ZrNi$_{2}$Si$_{2}$ [I4/mmm], (110)-plane biaxial strain: -2.25% by DFT-r2SCAN -> V/N 13 Å³/atom [lab value: unstrained ZrNi2Si2 (I4/mmm): volume = 13.61 Å³/atom (diffraction)]
Nb$_{2}$B$_{3}$ [Imm2] by DFT-r2SCAN -> intrinsic resistivity at 300 K 41 μΩ cm
InGa$_{5}$Sb$_{6}$ [P3m1] by DFT-PBEsol -> softest optical mode frequency at q = 0 (negative if unstable) 26.01 cm⁻¹
Pb$_{3}$O$_{4}$ (lead(II,IV) oxide) [Pbam], (100)-plane biaxial strain: +0.75% by DFT-PBEsol -> calculated electronic band gap 0.9 eV [lab value: unstrained Pb3O4 (red lead, P42/mbc): band gap = 2.14 eV]
Hf$_{3}$BN$_{2}$ [Immm] by r²SCAN+SOC -> DOS near E$_{F}$ (about ±0.2 eV) 0.206 states/eV per atom
B4PAsSb2 [Pmm2] by DFT (LDA) (remark: doubtful: the gap is so narrow that the bands may be inverted) -> orientationally averaged effective hole mass (harmonic average) 0.247 mₑ
WO$_{2}$ (tungsten dioxide) [I4/mmm] by DFT-HSE06 (remark: doubtful: it includes the strain energy of another functional's geometry) -> enthalpy of formation -1.2 eV per atom [lab value: WO2 (monoclinic, P21/c): formation enthalpy = -2.037 eV/atom (298 K)]
BaCu$_{2}$Si [R-3m] by DFT-r2SCAN -> a-axis length 4.167 angstrom, c-axis lattice parameter 16.93 angstrom, ρ$_{calc}$ 5.723 g/cm3, ⟨d$_{NN}$⟩ 2.608 angstrom
ordered Ga$_{0.5}$Al$_{0.5}$N [R3m] by DFT-r2SCAN -> softest optical mode frequency at q = 0 (negative if unstable) 117.7 cm⁻¹, average ε$_{∞}$ 4.802, mean long-wavelength refractive index 2.191, optical anisotropy Δn (n$_{e}$ − n$_{o}$) -0.006 [lab value: Ga0.5Al0.5N (alloy, P63mc): electronic permittivity = 4.4 (film, in the basal plane, infrared ellipsometry)]
WMoIrCo [Pmmm] by DFT-HSE06 (remark: doubtful: a missing or small moment may come from starting with too little spin, or none) -> softest optical mode frequency at q = 0 (negative if unstable) 122.6 cm⁻¹
Cu3In2Te2 [R-3m] by AM05 -> DOS near E$_{F}$ (about ±0.2 eV) 0.231 states/eV per atom
ordered MgS$_{0.5}$Te$_{0.5}$ [P3m1] by DFT-HSE06 -> calculated electronic band gap 2.3 eV
Ga$_{2}$AlNP$_{2}$ [I-4m2] by PET-OMAD-S (machine-learned potential) -> enthalpy of formation -0.3 eV per atom
RuPSe [P21/c] by DFT-PBEsol -> V/N 16 Å³/atom
TaRu$_{5}$ [P4/mmm] by r²SCAN+SOC -> V/N 14 Å³/atom
NbPt$_{2}$Se$_{3}$Te$_{3}$ [P3m1] by HSE06+D3(BJ) -> calculated electronic band gap 0.0 eV
RhCu$_{2}$Ga [P4/mmm], uniaxial strain ε = +1% along [110] by SevenNet-0 (machine-learned potential) -> strain energy 0.539 meV per atom, uniaxial stress (+ tensile, − compressive) 1.301 GPa
PdAgO$_{2}$ [P6$_{3}$/mmc] by DFT (LDA) -> calculated electronic band gap 0.0 eV
In$_{3}$Al$_{4}$P$_{4}$Bi$_{3}$ [R3m] by PET-OMat-S (machine-learned potential) (remark: without LO-TO splitting) -> highest optical phonon frequency at Γ 446 cm⁻¹
Rb$_{2}$In$_{2}$SiGe$_{3}$O$_{12}$ [P1] by DFT-r2SCAN -> softest optical mode frequency at q = 0 (negative if unstable) 60.38 cm⁻¹, average ε$_{∞}$ 3.239, mean long-wavelength refractive index 1.800
Ga3Al3N5As [P3m1] by rSCAN (remark: doubtful: it includes the strain energy of another functional's geometry) -> enthalpy of formation -0.8 eV per atom
Ga4AlP5 [I-4] by DFT-PBEsol -> orientationally averaged effective hole mass (harmonic average) 0.236 mₑ, Hill shear modulus 51.34 GPa, Young's modulus (Voigt–Reuss–Hill average) 128.3 GPa, second-order elastic constant C$_{11}$ 143.7 GPa, second-order elastic constant C$_{12}$ 50.86 GPa
InAl$_{4}$As$_{3}$P$_{2}$ [Imm2] by DFT-PBEsol -> enthalpy of formation -0.4 eV per atom
HfZr3C [Pm-3m], on the lattice of HfZr3O by BEEF-vdW -> DOS near E$_{F}$ (about ±0.2 eV) 1.103 states/eV per atom